Q: What does r²SCAN+D3(BJ)-ATM give for the magnesium zinc oxide Mg$_{3}$ZnO$_{4}$ in Pm, monoclinic?
A: The volume is 12 Å³ per atom.

Q: What does HSE06 give for Cs$_{2}$MoOF$_{5}$ in I4mm, tetragonal?
A: The volume is 22 Å³ per atom.

Q: What does PET-OMAD-S (machine-learned potential) give for Pd2AuZn3 in P4/mmm (+1% biaxial strain in the (001) plane)?
A: The volume is 14 Å³ per atom.

Q: What does PBEsol give for the indium aluminum gallium phosphide In$_{3}$Al$_{2}$GaP$_{6}$ in C2/m, monoclinic?
A: The volume is 18 Å³ per atom.

Task: estimate the r²SCAN+rVV10+SOC result for Zr4CN3 in I4/mmm.
Answer: volume 12 Å³ per atom

Q: What does PBEsol give for the Ba-Ir compound BaIr in R$\bar{3}$m, rhombohedral (under 8 GPa pressure)?
A: The volume is 25 Å³ per atom.

Q: What does LDA give for SnSH$_{2}$ in Cm, monoclinic?
A: The volume is 19 Å³ per atom.

Task: estimate the PBEsol result for the Ti-Ir-Rh-Pb compound TiIrRhPb in I$\bar{4}$m2, tetragonal.
Answer: volume 16 Å³ per atom

Q: What does PBEsol give for InB$_{5}$Sb$_{6}$ in P3m1, trigonal?
A: The volume is 20 Å³ per atom.

Q: What does r2SCAN give for GeSi$_{3}$C$_{6}$ in Cm, monoclinic?
A: The volume is 10 Å³ per atom.

Q: What does HSE06 give for the Sr-Ag-Ga compound SrAg$_{2}$Ga in R$\bar{3}$m, rhombohedral?
A: The volume is 25 Å³ per atom.

Task: estimate the r2SCAN result for LaScMo10 in I4/mmm.
Answer: volume 17 Å³ per atom

Task: estimate the CHGNet 0.3.0 (machine-learned potential) result for the V-Ga compound VGa in Cmcm, orthorhombic (under biaxial strain of +0.75% in the (001) plane).
Answer: volume 14 Å³ per atom

Task: estimate the AM05 result for CdPb$_{4}$S$_{2}$Se$_{3}$ in Imm2, orthorhombic.
Answer: volume 36 Å³ per atom

Q: What does PET-MAD-S 1.6 (machine-learned potential) give for the Ti-Rh-Pt compound Ti$_{3}$Rh$_{2}$Pt in P4/mmm, tetragonal?
A: The volume is 15 Å³ per atom.

Task: estimate the SevenNet-0 (machine-learned potential) result for Ti$_{3}$C$_{2}$V in P6$_{3}$/mmc, hexagonal.
Answer: volume 13 Å³ per atom

Q: What does PBEsol give for the Sr-Cu-Al compound Sr$_{2}$Cu$_{3}$Al in Cm, monoclinic?
A: The volume is 21 Å³ per atom.

Q: What does rev-vdW-DF2 give for delafossite LaCuO$_{2}$ in R$\bar{3}$m, rhombohedral (under biaxial strain of +2.4% in the (0001) plane)?
A: The volume is 19 Å³ per atom.
In experiments on unstrained LaCuO2 (R-3m), the volume is 18.10 Å³/atom (diffraction).

Q: What does SCAN give for Y2ScInN4 in P4mm (-2% biaxial strain in the (001) plane)?
A: The volume is 13 Å³ per atom.

Task: estimate the TM result for Sc$_{2}$CSb in P6$_{3}$/mmc, hexagonal.
Answer: volume 18 Å³ per atom

Task: estimate the OFR2 result for LaIrSiP in P4/nmm, tetragonal (remark: doubtful: the cell isn't fully relaxed).
Answer: volume 20 Å³ per atom

Task: estimate the rVV10 result for the magnesium lead iodide MgPb$_{2}$I$_{6}$ in C2/m, monoclinic (-3% axial strain in the [010] direction).
Answer: volume 40 Å³ per atom

Task: estimate the r2SCAN result for K$_{3}$Bi$_{3}$Te$_{2}$SSe$_{3}$ in Cm, monoclinic.
Answer: volume 32 Å³ per atom

Q: What does r2SCAN give for the Ta-Nb-W compound Ta$_{4}$NbW in Amm2, orthorhombic?
A: The volume is 18 Å³ per atom.

Q: What does r²SCAN+rVV10 give for SnSTe in C2/m, monoclinic (under biaxial strain of -1.6% in the (100) plane)?
A: The volume is 28 Å³ per atom.

Task: estimate the HISS result for Ag$_{2}$HgGeTeSSe$_{2}$ in P1, triclinic.
Answer: volume 27 Å³ per atom

Q: What does rMS-RPBEl give for the Zr-Pt-Ag compound Zr$_{4}$PtAg in P4/mmm, tetragonal?
A: The volume is 21 Å³ per atom.

Task: estimate the MACE-MPA-0 (machine-learned potential) result for VCoSi in P-62m.
Answer: volume 12 Å³ per atom
As measured, VCoSi (Pnma) has a volume of 12.23 Å³/atom (293 K, diffraction).

Q: What does r2SCAN give for rhombohedral barium bismuthate (under biaxial strain of +2.25% in the (11$\bar{2}$0) plane)?
A: The volume is 17 Å³ per atom.
Experimentally, unstrained BaBiO3 (R-3) has a volume of 16.52 Å³/atom (diffraction).

Q: What does PBEsol give for the silver copper indium telluride AgCuIn$_{2}$Te$_{4}$ in I$\bar{4}$2m, tetragonal (under biaxial strain of +1% in the (001) plane)?
A: The volume is 31 Å³ per atom.

Task: estimate the PBEsol result for TaNbBi2 in Pmm2 (+2% biaxial strain in the (010) plane) (remark: doubtful: it relaxed to a cell whose proportions differ from the given one's by over 8%).
Answer: volume 23 Å³ per atom

Task: estimate the PBEsol result for SiSn in Pmma, orthorhombic (under biaxial strain of +3.6% in the (001) plane).
Answer: volume 28 Å³ per atom